Calculated properties

hexagonal scandium gold germanide (ScAuGe) (P63mc) | DFT-PBEsol | cell volume per atom 18.3 Å^3/atom [experiment: volume 18.34 Å³/atom (diffraction)]
N-phase NaNbO3 | PET-OMat-S+D3(BJ) (machine-learned potential) | cell volume per atom 12.2 Å^3/atom [experiment: volume 11.93 Å³/atom (84 K, diffraction)]